Relaxed structures from a DFT study of S on Te's site in As2Te3 (C2/m)

They can include metastable forms and reference structures, such as a clean host or a free molecule. Learned potentials proposed many of the starting structures, and made any amorphous part.

A periodic cell (As20STe29), relaxed in r2SCAN+rVV10 with forces of up to 0.13 eV/Å left:
50
Lattice="-0.8559 0 9.9521 7.3066 -10.0542 0.0239 7.3066 10.0542 0.0239" pbc="T T T"
Te 5.361 -6.067 0.349
Te 5.461 -2.039 0.375
Te 12.648 -0.004 0.396
Te 5.458 2.04 0.377
Te 5.36 6.069 0.352
As 10.15 -4.043 1.423
As 2.948 -1.912 1.376
As 10.118 0 1.389
As 2.946 1.916 1.382
As 10.154 4.041 1.424
Te 7.452 -4.075 2.727
Te 7.406 0.001 2.728
Te 7.457 4.077 2.729
Te 7.485 -8.08 2.755
Te 7.489 8.079 2.756
Te 3.686 -3.979 3.329
Te 3.687 3.983 3.33
Te 10.886 -2.02 3.384
Te 3.71 0 3.435
Te 10.893 2.016 3.379
As 8.494 -6.082 4.213
As 8.412 -2.027 4.209
As 1.217 0 4.247
As 8.419 2.024 4.208
As 8.495 6.081 4.215
As 5.254 -6.032 5.758
As 5.255 -2.001 5.814
As 12.612 0 5.797
As 5.255 2.005 5.815
As 5.261 6.033 5.762
Te 10.114 -0.001 6.537
Te 10.083 -4.024 6.617
Te 2.776 -2 6.629
Te 2.777 2.003 6.631
Te 10.078 4.03 6.614
Te 6.281 -4.042 7.246
Te 6.291 -8.058 7.278
Te 6.276 0.002 7.307
Te 6.283 4.04 7.251
Te 6.291 8.058 7.281
As 3.555 -4.042 8.559
As 10.855 -2.001 8.561
As 10.858 1.997 8.563
As 3.555 4.043 8.563
As 3.582 -0.002 8.694
Te 8.355 -6.101 9.617
Te 8.339 -2.034 9.601
Te 8.339 2.034 9.604
Te 8.357 6.1 9.622
S 1.464 0 9.766

A periodic cell (As20STe29, charge +2), relaxed in r2SCAN+rVV10 with forces of up to 0.13 eV/Å left:
50
Lattice="-0.8559 0 9.9521 7.3066 -10.0542 0.0239 7.3066 10.0542 0.0239" pbc="T T T"
S 2.041 -0.003 0.035
Te 5.362 -6.067 0.333
Te 5.365 6.064 0.329
Te 5.375 -2.017 0.449
Te 5.375 2.017 0.45
As 9.832 0 1.202
As 10.155 -4.001 1.466
As 2.823 -2.032 1.546
As 2.824 2.035 1.546
As 10.15 4.001 1.47
Te 7.434 -8.043 2.702
Te 7.685 -0.002 2.714
Te 7.436 8.045 2.703
Te 7.519 -4.05 2.846
Te 7.514 4.052 2.847
Te 11.037 -2.048 3.307
Te 11.028 2.047 3.316
Te 3.722 -4.001 3.413
Te 3.721 4 3.412
Te 3.544 0 3.534
As 1.044 0.003 4.22
As 8.483 -6.073 4.267
As 8.677 -2.043 4.325
As 8.665 2.037 4.326
As 8.485 6.074 4.268
As 5.128 -5.911 5.527
As 5.131 5.914 5.531
As 12.458 0.001 5.714
As 5.261 -2.026 5.827
As 5.26 2.025 5.83
Te 9.982 0 6.471
Te 10.046 -3.999 6.659
Te 2.789 -2.025 6.661
Te 2.787 2.025 6.662
Te 10.043 3.998 6.661
Te 6.101 -8.001 7.184
Te 6.217 -4.084 7.182
Te 6.214 4.085 7.186
Te 6.102 8.006 7.189
Te 6.144 -0.002 7.47
As 10.879 -2.186 8.486
As 10.879 2.187 8.489
As 3.71 -0.002 8.594
As 3.535 -3.897 8.662
As 3.534 3.896 8.661
Te 8.198 -2.131 9.613
Te 8.197 2.132 9.615
Te 8.297 -6.158 9.67
Te 13.448 0.006 9.73
Te 8.3 6.156 9.67

A periodic cell (As20STe29, charge +1, atomic moments summing to 0.7 μB), relaxed in r2SCAN+rVV10:
50
Lattice="-0.8559 0 9.9521 7.3066 -10.0542 0.0239 7.3066 10.0542 0.0239" pbc="T T T"
Te 5.379 -6.033 0.365
Te 5.396 -2.015 0.366
Te 12.679 0.019 0.404
Te 5.399 2.031 0.365
Te 5.376 6.048 0.364
As 10.134 -4.015 1.399
As 2.876 -1.969 1.365
As 10.142 0.001 1.424
As 2.916 1.993 1.431
As 10.144 4.017 1.413
Te 7.436 -4.061 2.722
Te 7.426 -0.006 2.706
Te 7.435 4.046 2.713
Te 7.445 8.054 2.747
Te 7.455 -8.058 2.764
Te 3.654 -3.987 3.298
Te 3.66 3.975 3.302
Te 10.885 -2.041 3.396
Te 3.647 -0.018 3.393
Te 10.887 2.022 3.397
As 8.471 -6.069 4.22
As 8.401 -2.03 4.207
As 1.169 -0.006 4.228
As 8.4 2.021 4.206
As 8.466 6.071 4.197
As 5.357 -6.029 5.788
As 5.286 -2.002 5.808
As 12.68 -0.003 5.833
As 5.245 2.003 5.799
As 5.351 6.046 5.795
Te 10.155 -4.004 6.599
Te 2.789 -2.031 6.578
Te 10.179 0.01 6.569
Te 2.755 2.039 6.6
Te 10.162 4.028 6.591
Te 6.332 -8.047 7.319
Te 6.313 -4.007 7.289
Te 6.259 0.015 7.286
Te 6.293 4.009 7.275
Te 6.338 8.057 7.329
As 3.555 4.047 8.541
As 3.572 -4.04 8.551
As 10.906 -1.994 8.605
As 10.888 2.012 8.586
As 3.445 -0.011 8.692
Te 8.347 -6.061 9.614
Te 8.36 -2.006 9.605
Te 8.351 1.993 9.602
Te 8.346 6.035 9.6
S 1.396 -0.04 9.726

A periodic cell (As20STe29), relaxed in r2SCAN+rVV10 with forces of up to 0.18 eV/Å left:
50
Lattice="-0.8559 0 9.9521 7.3066 -10.0542 0.0239 7.3066 10.0542 0.0239" pbc="T T T"
Te 5.409 -5.99 0.363
Te 5.373 -1.983 0.413
Te 12.722 -0.001 0.373
Te 5.374 1.985 0.415
Te 5.411 5.989 0.364
As 2.793 -1.977 1.396
As 10.205 -0.004 1.435
As 2.795 1.975 1.393
As 10.21 -4.051 1.454
As 10.207 4.048 1.456
Te 7.431 -8.018 2.697
Te 7.43 8.018 2.702
Te 7.498 -4.001 2.755
Te 7.514 -0.004 2.755
Te 7.499 3.998 2.76
S 3.29 0 3.226
Te 3.634 -3.96 3.395
Te 10.993 -2.031 3.416
Te 10.993 2.027 3.417
Te 3.63 3.961 3.392
As 1.263 0 4.098
As 8.455 -6.045 4.215
As 8.52 -2.004 4.247
As 8.52 1.997 4.248
As 8.46 6.042 4.216
As 5.274 -6.006 5.764
As 5.323 -1.976 5.782
As 12.548 0 5.768
As 5.331 1.977 5.785
As 5.284 6.007 5.767
Te 10.122 -4.065 6.641
Te 2.845 -1.98 6.569
Te 2.851 1.982 6.566
Te 10.113 4.064 6.64
Te 10.086 -0.001 6.651
Te 6.287 -8.039 7.202
Te 6.291 8.039 7.206
Te 6.314 -4.021 7.264
Te 6.308 -0.004 7.316
Te 6.317 4.02 7.27
As 3.588 -3.984 8.583
As 10.914 -2.036 8.599
As 3.599 -0.001 8.588
As 10.915 2.033 8.6
As 3.593 3.981 8.582
Te 8.352 -6.065 9.636
Te 1.029 -0.001 9.558
Te 8.347 6.063 9.639
Te 8.401 -2.024 9.668
Te 8.401 2.023 9.672

A periodic cell (As20STe29, charge +2), relaxed in r2SCAN+rVV10 with forces of up to 0.11 eV/Å left:
50
Lattice="-0.8559 0 9.9521 7.3066 -10.0542 0.0239 7.3066 10.0542 0.0239" pbc="T T T"
Te 12.649 0.081 0.304
Te 5.376 -6.07 0.423
Te 5.443 1.994 0.358
Te 5.478 6.083 0.395
Te 5.37 -1.991 0.507
As 2.769 -2.024 1.289
As 2.877 2.07 1.26
As 10.107 -0.015 1.395
As 10.286 -4.033 1.536
As 10.143 4.011 1.552
Te 7.22 8.014 2.502
Te 7.46 -8.102 2.7
Te 7.423 3.937 2.674
Te 7.515 -4.079 2.756
Te 7.466 -0.019 2.821
Te 3.447 -4.011 3.333
Te 10.983 -2.003 3.432
Te 10.956 2.082 3.395
Te 3.676 3.88 3.371
S 3.015 -0.258 4.147
As 8.227 6.059 4.084
As 8.498 -6.088 4.235
As 0.739 -0.127 4.236
As 8.503 -2.053 4.254
As 8.481 1.992 4.274
As 5.283 6.065 5.726
As 5.291 -5.981 5.753
As 5.705 -1.944 5.771
As 12.525 0.037 5.762
As 5.521 2.009 5.839
Te 3.037 -1.856 6.085
Te 10.115 -4.08 6.618
Te 10.056 0.015 6.601
Te 3.019 2.049 6.65
Te 10.121 4.206 6.638
Te 6.245 -7.998 7.217
Te 6.268 8.078 7.184
Te 6.38 -3.999 7.304
Te 6.376 4.101 7.289
Te 6.515 0.032 7.417
As 10.758 2.009 8.488
As 3.666 4.031 8.454
As 3.701 0.054 8.591
As 3.69 -4.107 8.746
As 10.949 -2.016 8.653
Te 1.115 0.025 9.416
Te 8.435 -6.04 9.617
Te 8.288 1.979 9.627
Te 8.394 6.094 9.594
Te 8.402 -2.086 9.727

A periodic cell (As20STe29, charge -2), relaxed in r2SCAN+rVV10 with forces of up to 0.11 eV/Å left:
50
Lattice="-0.8559 0 9.9521 7.3066 -10.0542 0.0239 7.3066 10.0542 0.0239" pbc="T T T"
Te 5.45 -5.914 0.344
Te 12.864 0.001 0.265
Te 5.452 5.917 0.343
Te 5.425 -1.935 0.395
Te 5.422 1.943 0.396
As 10.227 -4.115 1.292
As 10.224 4.117 1.294
As 10.411 -0.002 1.433
As 2.943 -1.721 1.619
As 2.939 1.726 1.615
Te 7.402 -8.001 2.714
Te 7.408 8.007 2.717
Te 7.609 -3.97 2.895
Te 7.745 0 2.915
Te 7.61 3.972 2.899
S 3.487 0.003 3.077
Te 3.737 -3.899 3.445
Te 11.288 -2.033 3.423
Te 11.286 2.034 3.428
Te 3.732 3.9 3.444
As 8.546 -6.072 4.256
As 8.551 6.074 4.259
As 8.824 -2.006 4.357
As 0.245 0.003 4.375
As 8.822 2.004 4.361
As 12.422 0.003 5.296
As 5.223 -5.962 5.676
As 5.146 -1.999 5.714
As 5.142 1.998 5.712
As 5.227 5.964 5.676
Te 10.087 -4.054 6.613
Te 2.689 -1.964 6.637
Te 2.685 1.967 6.637
Te 10.083 4.056 6.615
Te 9.752 0 6.886
Te 6.215 -8.062 6.982
Te 6.215 8.065 6.983
Te 6.274 -3.94 7.184
Te 6.126 0.001 7.244
Te 6.274 3.938 7.182
As 10.954 -1.95 8.428
As 10.949 1.954 8.425
As 3.549 0.001 8.523
As 3.624 3.901 8.649
As 3.625 -3.898 8.653
Te 8.374 -6.045 9.648
Te 1.014 -0.001 9.639
Te 8.502 -2.009 9.712
Te 8.499 2.008 9.714
Te 8.374 6.045 9.652

A periodic cell (As20STe29, charge -1, atomic moments summing to 0.6 μB), relaxed in r2SCAN+rVV10 with forces of up to 0.15 eV/Å left:
50
Lattice="-0.8559 0 9.9521 7.3066 -10.0542 0.0239 7.3066 10.0542 0.0239" pbc="T T T"
Te 5.416 -5.94 0.318
Te 12.821 0 0.284
Te 5.419 5.946 0.319
Te 5.406 -1.956 0.406
Te 5.404 1.964 0.404
As 10.206 -4.12 1.309
As 10.203 4.12 1.312
As 10.381 -0.003 1.492
As 2.93 -1.731 1.618
As 2.927 1.738 1.613
Te 7.374 -8.04 2.718
Te 7.38 8.039 2.726
Te 7.566 -4 2.827
Te 7.685 0 2.847
Te 7.57 4.001 2.836
S 3.452 0.005 3.091
Te 3.696 -3.907 3.431
Te 11.188 -2.039 3.417
Te 11.192 2.036 3.424
Te 3.69 3.908 3.429
As 8.506 -6.064 4.242
As 8.719 -2.012 4.3
As 8.723 2.007 4.306
As 8.514 6.063 4.251
As 0.371 0.003 4.392
As 12.502 0.007 5.5
As 5.256 -5.947 5.697
As 5.276 -1.982 5.75
As 5.267 5.952 5.701
As 5.279 1.982 5.751
Te 10.108 -4.066 6.587
Te 2.784 -1.948 6.584
Te 2.787 1.951 6.584
Te 10.099 4.069 6.592
Te 9.937 0.001 6.732
Te 6.263 -8.044 7.048
Te 6.268 8.05 7.049
Te 6.313 -3.97 7.235
Te 6.317 3.97 7.236
Te 6.263 0 7.299
As 10.924 -2.003 8.494
As 10.918 2.007 8.496
As 3.576 -3.914 8.603
As 3.549 0 8.571
As 3.577 3.917 8.6
Te 8.362 -6.045 9.613
Te 1.026 -0.002 9.586
Te 8.363 6.044 9.619
Te 8.463 -2.002 9.701
Te 8.46 2.002 9.703

A periodic cell (As20STe29), relaxed in r2SCAN+rVV10 with forces of up to 0.12 eV/Å left:
50
Lattice="-0.8559 0 9.9521 7.3066 -10.0542 0.0239 7.3066 10.0542 0.0239" pbc="T T T"
Te 5.396 -1.983 0.348
Te 5.396 1.995 0.343
Te 5.437 -6.018 0.376
Te 12.735 -0.003 0.408
Te 5.434 6.015 0.365
As 10.213 -4.001 1.421
As 2.884 -2.051 1.383
As 10.201 -0.002 1.424
As 2.882 2.056 1.374
As 10.213 3.992 1.429
Te 7.469 -8.028 2.72
Te 7.481 -4.003 2.745
Te 7.489 0 2.746
Te 7.474 8.033 2.724
Te 7.486 4.009 2.75
Te 3.672 -4.032 3.413
Te 10.976 -2.003 3.44
Te 3.656 0.004 3.381
Te 10.975 2.004 3.442
Te 3.665 4.035 3.4
As 8.472 -6.023 4.213
As 8.501 -2.008 4.244
As 1.175 0.004 4.178
As 8.498 2.007 4.248
As 8.478 6.026 4.219
As 5.144 -1.835 5.725
As 5.155 1.815 5.731
As 5.291 -5.973 5.789
As 12.642 0.002 5.825
As 5.284 5.977 5.782
Te 10.122 -4.021 6.633
Te 2.693 -2.015 6.62
Te 2.694 2.014 6.611
Te 10.13 4.025 6.643
Te 10.173 0.005 6.654
S 5.896 -0.001 7.014
Te 6.256 -3.88 7.196
Te 6.253 3.884 7.193
Te 6.304 -7.999 7.276
Te 6.299 7.997 7.272
As 3.481 -0.003 8.505
As 3.632 -4.004 8.584
As 10.93 -2.011 8.593
As 10.936 2.012 8.59
As 3.631 3.997 8.563
Te 8.392 -6.007 9.639
Te 8.39 -1.983 9.616
Te 1.034 -0.003 9.641
Te 8.396 1.991 9.62
Te 8.393 6.007 9.646

A periodic cell (As20STe29, charge +2), relaxed in r2SCAN+rVV10:
50
Lattice="-0.8559 0 9.9521 7.3066 -10.0542 0.0239 7.3066 10.0542 0.0239" pbc="T T T"
Te 5.485 -5.982 0.342
Te 5.391 -1.973 0.326
Te 5.426 5.946 0.323
Te 12.784 -0.075 0.368
Te 5.281 1.992 0.409
As 10.175 -4.053 1.309
As 2.892 -2.017 1.327
As 10.268 0.038 1.385
As 2.774 2.062 1.41
As 10.25 3.952 1.354
Te 7.44 -8.073 2.78
Te 7.539 -3.915 2.85
Te 7.674 3.998 2.944
Te 7.558 7.922 2.877
Te 7.672 -0.025 2.975
Te 3.603 4.005 3.343
Te 3.649 0.005 3.361
Te 11.21 1.989 3.445
Te 3.904 -4.06 3.513
Te 11.223 -2.022 3.539
As 8.43 -6.043 4.253
As 1.189 -0.024 4.258
As 8.658 -2.05 4.433
As 8.761 2.012 4.399
As 8.646 6.029 4.441
As 4.825 -2.304 5.356
As 4.891 1.963 5.432
As 4.889 6.35 5.393
As 5.203 -6.073 5.731
As 12.494 0.049 5.723
Te 2.548 -2.075 6.609
Te 2.548 2.012 6.613
Te 9.931 -4.043 6.664
Te 10.079 0.023 6.72
Te 10.061 3.961 6.703
Te 6.13 -3.93 7.056
S 6.209 1.063 7.135
Te 6.161 7.98 7.08
Te 6.283 3.489 7.205
Te 6.243 -8.052 7.273
As 3.623 -3.999 8.548
As 3.631 3.947 8.547
As 10.926 -2.037 8.559
As 3.548 0.101 8.557
As 11.065 2.009 8.599
Te 8.335 -5.984 9.637
Te 8.383 -1.958 9.629
Te 1.088 -0.063 9.569
Te 8.436 1.972 9.722
Te 8.391 5.971 9.668

A periodic cell (As20STe29, charge -2), relaxed in r2SCAN+rVV10:
50
Lattice="-0.8559 0 9.9521 7.3066 -10.0542 0.0239 7.3066 10.0542 0.0239" pbc="T T T"
Te 5.374 -6.046 0.388
Te 5.431 -2.001 0.411
Te 12.677 0.003 0.41
Te 5.431 2.013 0.422
Te 5.369 6.054 0.395
As 10.113 -4.018 1.377
As 2.896 -2.054 1.408
As 10.141 -0.001 1.434
As 2.898 2.052 1.434
As 10.124 4.027 1.379
Te 7.452 -8.047 2.707
Te 7.456 8.04 2.714
Te 7.401 -4.006 2.781
Te 7.446 0 2.779
Te 7.41 4.005 2.798
Te 3.599 -4.02 3.397
Te 10.923 -2.013 3.404
Te 3.625 -0.002 3.369
Te 10.929 2.013 3.401
Te 3.59 4.022 3.406
As 8.394 -6.043 4.198
As 8.458 -2.012 4.231
As 1.149 0 4.161
As 8.467 2.019 4.239
As 8.411 6.051 4.206
As 5.379 -6.042 5.837
As 12.602 -0.023 5.816
As 5.395 6.018 5.848
As 5.481 -1.78 5.929
As 5.444 1.782 5.904
Te 10.197 -4.049 6.594
Te 2.956 -1.973 6.584
Te 10.129 -0.002 6.627
Te 2.923 1.98 6.597
Te 10.186 4.049 6.598
S 6.141 0.044 7.211
Te 6.305 -8.08 7.259
Te 6.366 -3.995 7.261
Te 6.367 3.988 7.263
Te 6.321 8.071 7.28
As 3.684 -3.995 8.576
As 10.897 -2.015 8.599
As 3.544 0.011 8.603
As 10.895 2.006 8.603
As 3.669 3.997 8.584
Te 8.391 -6.062 9.604
Te 8.335 -1.995 9.597
Te 1.084 0.002 9.604
Te 8.342 1.991 9.603
Te 8.399 6.057 9.6

A periodic cell (As20STe29, charge +2), relaxed in r2SCAN+rVV10 with forces of up to 0.11 eV/Å left:
50
Lattice="-0.8559 0 9.9521 7.3066 -10.0542 0.0239 7.3066 10.0542 0.0239" pbc="T T T"
Te 5.312 -2.021 0.32
Te 5.389 6.09 0.328
Te 5.389 -6.038 0.434
Te 12.687 0.119 0.464
As 2.091 2 0.583
Te 4.66 2.017 0.684
As 2.82 -2.239 1.425
As 10.092 0.127 1.415
As 10.106 3.946 1.38
As 10.23 -3.744 1.486
Te 7.392 4 2.633
Te 7.409 0.031 2.662
Te 8.209 -7.993 2.871
Te 7.605 -4.028 3.003
Te 7.551 8.119 2.998
Te 3.575 -4.029 3.307
Te 10.958 -1.914 3.381
Te 10.8 2.042 3.447
Te 4.051 4.115 3.508
S 3.802 -0.214 3.648
As 8.289 2.031 4.197
As 8.472 -1.895 4.276
As 8.391 5.995 4.261
As 1.794 -0.137 4.506
As 8.933 -5.813 4.589
As 4.994 -1.815 5.465
As 5.043 5.739 5.472
As 5.072 1.982 5.696
As 5.381 -6.022 5.762
As 12.726 0.088 5.825
Te 9.968 -3.984 6.626
Te 2.618 -2.057 6.606
Te 10.217 0.051 6.614
Te 2.615 2.032 6.605
Te 10.182 4.04 6.569
Te 6.223 -3.894 7.151
Te 5.995 -0.046 7.213
Te 6.091 3.954 7.183
Te 6.306 8.04 7.223
Te 6.35 -7.979 7.335
As 3.328 -0.134 8.515
As 3.714 -4.134 8.597
As 10.935 2.044 8.561
As 3.429 4.136 8.588
As 11.041 -1.816 8.659
Te 0.574 -0.352 9.182
Te 8.067 -5.681 9.394
Te 8.364 2.028 9.544
Te 8.343 5.992 9.636
Te 8.395 -1.939 9.652

A periodic cell (As20STe29), relaxed in r2SCAN+rVV10 with forces of up to 0.12 eV/Å left:
50
Lattice="-0.8559 0 9.9521 7.3066 -10.0542 0.0239 7.3066 10.0542 0.0239" pbc="T T T"
Te 5.393 -6.003 0.376
Te 5.38 -1.991 0.429
Te 12.704 0.005 0.369
Te 5.387 1.99 0.415
Te 5.394 6.009 0.353
As 2.793 -1.989 1.392
As 10.196 0.018 1.437
As 2.809 1.978 1.395
As 10.204 -4.059 1.464
As 10.185 4.063 1.459
Te 7.393 8.039 2.638
Te 7.411 -8.03 2.659
Te 7.434 4.002 2.708
Te 7.479 -4.001 2.754
Te 7.481 -0.008 2.764
S 3.276 -0.008 3.265
Te 3.569 -3.972 3.398
Te 10.982 -2.027 3.414
Te 10.941 2.043 3.412
Te 3.615 3.953 3.397
As 1.25 -0.002 4.083
As 8.422 -6.059 4.19
As 8.464 2.012 4.227
As 8.367 6.054 4.175
As 8.514 -2.006 4.252
As 5.35 -6.01 5.813
As 5.418 -1.992 5.838
As 12.54 0.002 5.759
As 5.376 1.977 5.818
As 5.286 6.026 5.768
Te 10.12 -4.069 6.633
Te 2.914 -1.992 6.557
Te 10.072 0.009 6.631
Te 2.887 1.978 6.577
Te 10.165 4.072 6.625
Te 6.305 -8.065 7.231
Te 6.288 8.056 7.206
Te 6.332 4.035 7.285
Te 6.37 -4.036 7.356
Te 6.373 0.003 7.379
As 3.616 -3.981 8.59
As 10.875 -2.026 8.593
As 3.619 -0.014 8.588
As 10.881 2.045 8.59
As 3.603 3.983 8.573
Te 1.051 -0.007 9.547
Te 8.364 -6.079 9.648
Te 8.363 6.083 9.622
Te 8.375 -2.029 9.673
Te 8.374 2.027 9.668

A periodic cell (As20STe29, charge -1, atomic moments summing to 0.6 μB), relaxed in r2SCAN+rVV10 with forces of up to 0.18 eV/Å left:
50
Lattice="-0.8559 0 9.9521 7.3066 -10.0542 0.0239 7.3066 10.0542 0.0239" pbc="T T T"
Te 5.402 -2.005 0.294
Te 5.384 2.004 0.291
Te 5.396 -6.02 0.384
Te 12.734 -0.006 0.387
Te 5.393 6.004 0.364
As 2.873 -2.135 1.276
As 2.861 2.104 1.264
As 10.212 -3.97 1.385
As 10.208 3.988 1.371
As 10.204 0.009 1.465
Te 7.503 0.011 2.711
Te 7.432 -4.021 2.777
Te 7.422 4.006 2.766
Te 7.442 -8.095 2.874
Te 7.428 8.077 2.864
Te 3.636 -4.017 3.401
Te 10.937 -2.003 3.434
Te 10.948 2.015 3.436
Te 3.66 4.012 3.403
S 3.921 0.053 3.854
As 8.444 -2.016 4.229
As 8.456 2.018 4.233
As 8.488 -6.027 4.264
As 8.462 6.012 4.253
As 0.821 -0.018 4.499
As 4.783 -1.618 5.197
As 4.846 1.785 5.336
As 5.243 6.028 5.735
As 5.36 -6.044 5.801
As 12.86 -0.012 5.775
Te 10.077 -4.012 6.633
Te 2.586 -2.021 6.612
Te 2.564 2.018 6.622
Te 10.161 4.01 6.608
Te 10.16 -0.003 6.655
Te 6.06 0.014 6.944
Te 6.162 3.992 7.13
Te 6.256 -4.033 7.22
Te 6.312 -8.06 7.334
Te 6.28 7.993 7.302
As 3.517 -0.012 8.446
As 3.771 -4.037 8.473
As 10.898 -1.941 8.543
As 10.905 1.943 8.531
As 3.692 4.02 8.476
Te 1.02 -0.014 9.602
Te 8.37 1.997 9.637
Te 8.365 6.016 9.64
Te 8.345 -6.031 9.655
Te 8.362 -1.99 9.653

A periodic cell (As40STe59, charge +2), relaxed in r2SCAN+rVV10:
100
Lattice="-14.6132 0 -0.0479 -6.4507 10.0542 -9.9761 -6.4507 -10.0542 -9.9761" pbc="T T T"
Te -14.838 0.05 -19.58
As -17.41 0.006 -18.54
Te -12.081 2.095 -17.151
Te -19.997 0.026 -17.099
Te -12.643 -1.981 -16.99
Te -16.474 -2.013 -16.593
Te -16.444 2.006 -16.618
S -23.785 -0.15 -16.363
As -11.654 -4.035 -15.599
As -18.93 -2.011 -15.635
As -18.879 2.014 -15.584
As -11.173 -0.124 -15.416
As -11.433 4.242 -15.331
As -22.564 -1.93 -14.558
As -15.114 -0.034 -14.394
As -22.467 1.888 -14.423
As -15.12 4.008 -14.395
As -15.096 -4.042 -14.345
Te -10.271 6.046 -13.372
Te -10.261 -6.02 -13.327
Te -17.539 -4.033 -13.296
Te -10.328 -2.033 -13.348
Te -17.549 -0.009 -13.333
Te -10.262 1.994 -13.273
Te -17.548 4.024 -13.344
Te -21.405 -3.959 -12.977
Te -21.373 3.919 -13.017
Te -21.375 -0.083 -12.931
Te -14.03 1.99 -12.907
Te -14.057 -6.047 -12.832
Te -14.033 -2.007 -12.838
Te -14.004 5.983 -12.847
As -16.622 1.988 -11.465
As -9.377 -8.027 -11.388
As -16.613 -5.966 -11.416
As -9.283 -4.069 -11.352
As -16.601 -1.98 -11.398
As -9.326 -0.019 -11.365
As -9.299 3.994 -11.373
As -16.558 5.963 -11.379
As -9.202 8.131 -11.306
Te -19.247 -5.896 -10.495
Te -19.177 2.018 -10.402
Te -11.909 -8.033 -10.29
Te -11.872 -4.019 -10.288
Te -19.165 -2.018 -10.314
Te -11.871 0.008 -10.269
Te -11.842 4.021 -10.295
Te -19.15 6.022 -10.321
Te -11.83 8.052 -10.322
Te -15.646 -3.988 -9.666
Te -15.664 0.027 -9.677
Te -8.348 1.994 -9.682
Te -15.655 3.993 -9.666
Te -15.687 8.034 -9.695
Te -8.369 -6.021 -9.625
Te -8.353 -2.03 -9.643
Te -8.317 6.042 -9.643
Te -15.931 -8.07 -9.509
As -18.608 -8.148 -9.312
As -10.911 -6.011 -8.571
As -10.912 -2.01 -8.583
As -18.21 0.064 -8.625
As -10.887 2.016 -8.552
As -18.213 3.96 -8.619
As -10.888 6.058 -8.604
As -18.229 7.899 -8.604
As -18.157 -3.843 -8.535
Te -6.224 4 -7.155
Te -13.501 6.027 -7.165
Te -13.525 -6.046 -7.143
Te -13.502 -1.977 -7.121
Te -6.215 0.045 -7.133
Te -13.459 2.019 -7.105
Te -6.16 -3.948 -6.97
Te -17.284 -1.947 -6.695
Te -17.311 2.011 -6.677
Te -17.362 6.064 -6.738
Te -10.016 -4.022 -6.615
Te -9.941 -0.002 -6.628
Te -9.95 4.041 -6.621
Te -17.189 -5.992 -6.474
As -12.48 -4.016 -5.654
As -5.117 -1.898 -5.585
As -12.372 0.023 -5.587
As -5.147 2.044 -5.618
As -12.397 4.037 -5.615
As -16.103 -4.294 -4.65
As -8.584 -2.035 -4.394
As -8.673 2.008 -4.449
As -15.976 4.034 -4.407
As -15.825 0.055 -4.277
Te -11.038 -2.033 -3.406
Te -11.091 2.024 -3.427
Te -3.704 0.025 -3.32
Te -14.758 -1.912 -2.804
Te -7.657 0.007 -2.82
Te -14.869 2.133 -2.845
As -10.258 -0.121 -1.552
Te -13.025 -0.214 -0.795
